* B2 IrAl [Pm-3m], -2.25% uniaxial strain along [001]: DFT (r2SCAN) electronic density of states near the Fermi level (within about 0.2 eV) 0.325 states/eV per atom, average Fermi velocity 3.267 10⁵ m/s, E_strain 6.979 meV per atom, uniaxial stress (tension positive) -7.757 GPa
* InAl2P2Sb [I-4m2, no. 119], under 8 GPa: DFT (r2SCAN) lattice parameter a 4.004 Å, lattice parameter c 17.03 Å, crystallographic density Dx 4.289 g/cm3, mean distance to the closest neighbouring atom 2.398 Å, minimum distance from In to its nearest neighbors 2.485 Å, maximum first-shell In–neighbour separation r_max 2.485 Å
* delta-Pd2Al3 [P-3m1]: AM05 atomic volume 15.7 Å³ per atom
* LuTiSbO6 [P312, no. 149]: DFT (r2SCAN) ΔEf -2.82 eV atom⁻¹
* CaNi2Si [Pmmn]: DFT (PBEsol) wavenumber of the lowest-lying optical phonon at the Brillouin zone centre (negative if imaginary) 99.88 cm-1
* CoCuAg8 intermetallic [Cmmm, no. 65], same cell size and shape as CoCuPt8: DFT (r2SCAN) net magnetization 0.19 μB/atom
* rubidium iridium sulfide RbIrS2 [P-3m1, no. 164]: PET-MAD-S 1.6 (machine-learned potential) ΔEf -0.83 eV atom⁻¹
* calcium ferrite-type SrIn2O4, -1.2% [001] uniaxial strain: hybrid DFT (HSE06) calculated direct band gap 3.559 eV [measured: unstrained SrIn2O4 (orthorhombic, Pnma): band gap = 3.8 eV (powder, UV-vis diffuse reflectance)]
* BaFe2PAs [I4mm]: r²SCAN+rVV10 ΔEf -0.60 eV atom⁻¹
* Au2AgCoIn2 intermetallic [P-4m2, no. 115]: DFT (r2SCAN) (remark: not the ground state) electronic density of states near the Fermi level (within about 0.2 eV) 0.400 states/eV per atom, spin polarization P close to the Fermi level -11.71 %, maximum atom-resolved spin moment 2.083 μB
* PtSiP2 [P-4m2, no. 115]: PET-OMat-S (machine-learned potential) bulk elastic modulus 115 GPa
* AlB2N3 [Cm, no. 8]: r²SCAN+rVV10 (remark: without LO-TO splitting) maximum zone-center phonon frequency (no LO-TO splitting) 1319 cm-1